## antifluorite Li2O
DFT (LDA) results
bulk elastic modulus: 94 GPa
observed: bulk modulus = 82 GPa (300 K, from elastic constants by inelastic neutron scattering)

## zhangpeishanite (BaClF)
PBE0 results
bulk elastic modulus: 43 GPa
observed: bulk modulus = 44 GPa (single crystal, 298 K, ultrasonic pulse echo and Brillouin scattering)

## NaCl-type KBr
B3LYP results
bulk elastic modulus: 13 GPa
observed: bulk modulus = 15.5 GPa (298 K, adiabatic)

## rock-salt EuS (Fm-3m)
DFT (r2SCAN) results
bulk elastic modulus: 55 GPa
observed: bulk modulus = 61 GPa (cubic)

## NaVSi2O6 (C2/c)
r²SCAN+U results
bulk elastic modulus: 126 GPa
observed: bulk modulus = 114.7 GPa (single crystal, single-crystal XRD in diamond-anvil cell to 11 GPa)

## hcp Hf
r²SCAN, Reuss's bound at 300 K results
bulk elastic modulus: 109 GPa
observed: bulk modulus = 109 GPa

## paraelectric SbSI
r²SCAN+rVV10, Reuss's bound, as under hydrostatic pressure results
bulk elastic modulus: 20 GPa

## Ca2CuO3 (No. 71)
r²SCAN, Reuss's bound, as under hydrostatic pressure results
bulk elastic modulus: 121 GPa

## rock-salt CaTe (No. 225)
HSEsol results
bulk elastic modulus: 41 GPa
observed: bulk modulus = 42 GPa (NaCl type, mean cation polyhedral modulus, equals crystal's by symmetry)

## gray tin (Sn)
PBE+D3 results
bulk elastic modulus: 39 GPa
observed: bulk modulus = 42.5 GPa (semiconducting form)

## Al2SiO4(OH)2 (Pnma)
MS2 results
bulk elastic modulus: 163 GPa

## greenockite (CdS)
optB86b-vdW results
bulk elastic modulus: 58 GPa
observed: bulk modulus = 62 GPa